hexagonal AsNi2Sb (P-6m2), under 8 GPa by SCAN => computed band gap 0.00 eV
Ti4InAlC2 (P-6m2) by LDA => computed band gap 0.00 eV
monoclinic Ge2NiPt3Si2 (Pm), [010]–[100] shear strain: +1.5% by GGA-PBE => computed band gap 0.00 eV
tetragonal Sr2ZnN2 (strontium zinc nitride) (I4/mmm), +2% biaxial strain parallel to (001) by HSE06@PBE => computed band gap 1.79 eV
hexagonal diamond silicon (P63/mmc), +1.2% uniaxial strain parallel to [1-100] by SCC-DFTB (tight binding) => computed band gap 1.15 eV [lab value: unstrained Si (4-layer polytype, P63/mmc): band gap = 1.2 eV (optical transmission)]
Ge5SiN8 (F-43m) by HSE06@PBE => computed band gap 3.19 eV
NbNiCuAl (P4mm) by LAK => computed band gap 0.00 eV
Ca2PbHf3O9 (P4/mmm), on the lattice of Sr2PbHf3O9 by HSE06@PBE => computed band gap 4.16 eV